Q: What does TM give for Co7P4 [P-6m2]?
A: The average DOS within approximately ±0.4 eV of the Fermi level is 0.807 states/eV per atom, the spin polarization around the Fermi energy is -27.52 % and the maximum local spin moment is 1.179 μ_B.

Q: What does DFT (PBEsol) give for CsTiSe2 [C2/c]?
A: The Hill-averaged shear modulus GH is 7.17 GPa, the polycrystalline Young's modulus (Hill) is 18.56 GPa, the highest phonon frequency at q = 0 for the cell used in the calculation is 364.4 cm^-1, the maximum local spin moment is 0.792 μ_B, the Poisson's ratio νH in the Hill approximation is 0.294 and the polycrystalline longitudinal sound velocity is 2.436 km s⁻¹.

Q: What does DFT (PBEsol) give for stannite silver zinc tin sulfide?
A: The Hill-averaged shear modulus GH is 18.90 GPa, the polycrystalline Young's modulus (Hill) is 51.76 GPa, the elastic stiffness constant C11 is 77.07 GPa, the elastic stiffness constant C12 is 57.80 GPa, the elastic stiffness constant C13 is 59.53 GPa and the elastic stiffness constant C33 is 90.20 GPa.

Q: What does sX-LDA give for the (11-20) facet of La2LuScO6 [P3m1] (7.4 Å thick layer)?
A: The computed lowest direct band-gap energy E_dir is 3.995 eV.

Task: estimate the HSE12 result for the (010) facet of Y7Pt2Se2 [Imm2] (22.6 Å thick layer).
Answer: E_vac − EF 3.66 eV

Task: estimate the r2SCAN meta-GGA result for a neutral lanthanum vacancy defect (Vac_La) in rhombohedral lanthanum gallate (30-site supercell, all Δμ = 0 relative to the elemental phases).
Answer: defect formation enthalpy ΔHf 13.67 eV

Q: What does DFT (PBEsol) give for BaAg6In6 [C2/m]?
A: The average DOS within approximately ±0.4 eV of the Fermi level is 0.317 states/eV per atom.

Task: estimate the HSE12 result for the (11-20) facet of PtPd [P-6m2] (6.8 Å thick layer).
Answer: E_vac − EF 4.91 eV

Q: What does HSE06 hybrid DFT give for the (010) facet of Sc6Sb5Te [C2/m] (12.3 Å thick layer)?
A: The computed band gap is 0.00 eV.

Q: What does HSE06 hybrid DFT give for barium replacing lutetium (Ba_Lu) in scheelite-type lutetium orthophosphate (substituted fraction x = 1/4)?
A: The computed max. energy gap near EF is 4.747 eV, the computed HOMO-LUMO gap is 1.844 eV, the net spin magnetisation per cell is 1 μ_B and the maximum local spin moment is 0.376 μ_B.
Measurements on undoped LuPO4 (I41/amd) find an optical gap of 8.6 eV (host exciton creation energy).

Task: estimate the HSE06 hybrid DFT result for the (100) facet of Rb2CdFCl3 [Immm] (11.1 Å thick layer).
Answer: conduction band minimum below the vacuum level 2.18 eV

Task: estimate the HSE06 hybrid DFT result for the (10-10) surface of NbFe3Ga2 [P-3m1] (7.1 Å film).
Answer: computed band gap 0.00 eV

Q: What does MS-B86bl give for a neutral aluminum vacancy defect (Vac_Al) in Ca2AlGeP [P21/m] (supercell size: 30 atoms) (remark: doubtful: the moment doesn't fit the electron count, so bands are partly filled on this k-mesh)?
A: The net spin magnetisation per cell is 0.592 μ_B and the maximum local spin moment is 0.137 μ_B.

Task: estimate the DFT-LDA result for MnAgIn2Se4 [I-42m].
Answer: average DOS within approximately ±0.4 eV of the Fermi level 0.356 states/eV per atom, spin polarization around the Fermi energy -47.01 % and maximum local spin moment 3.970 μ_B

Q: What does PET-MAD-S 1.6+D3(BJ) (machine-learned potential) give for Bi2S2Se [Immm]?
A: The E_form is -0.43 eV per atom.

Task: estimate the HSE06 hybrid DFT result for the (11-20) surface of InAlAsSb [P3m1] (10.8 Å film).
Answer: computed lowest direct band-gap energy E_dir 1.562 eV

Q: What does r2SCAN meta-GGA give for Hf2Ta4NbC7 [I4mm]?
A: The E_form is -0.86 eV per atom.

Q: What does r²SCAN+D3(BJ) give for Hf2TiSnTe2S6 [Pm]?
A: The average volume per atom is 24.5 Å^3/atom.

Q: What does DFT (PBEsol) give for CaZnSi [P63/mmc]?
A: The average DOS within approximately ±0.4 eV of the Fermi level is 0.270 states/eV per atom.

Task: estimate the r2SCAN meta-GGA result for Sr4InAu3N4 [I4mm].
Answer: E_form -0.38 eV per atom

Task: estimate the HSE06 hybrid DFT result for Zn substituting for Hg (site 1 of 4) in MgCd3Hg4Te8 [Pm] (1 in 8).
Answer: computed max. energy gap near EF 0.953 eV and computed HOMO-LUMO gap 0.953 eV

Q: What does DFT (PBEsol) give for hafnium replacing molybdenum (Hf_Mo) in A15 trimolybdenum silicide (x_Hf = 16.7%)?
A: The average DOS within approximately ±0.4 eV of the Fermi level is 0.463 states/eV per atom.

Q: What does r2SCAN meta-GGA give for a neutral zirconium antisite on the molybdenum site (Zr_Mo) (6-fold site) in ZrMoN2 [P31m] (36-site supercell, all Δμ = 0 relative to the elemental phases)?
A: The defect formation enthalpy ΔHf is -2.62 eV.

Q: What does HISS give for the (110) facet of La2OSe2 [Cmc21] (16.1 Å thick layer)?
A: The computed lowest direct band-gap energy E_dir is 2.743 eV.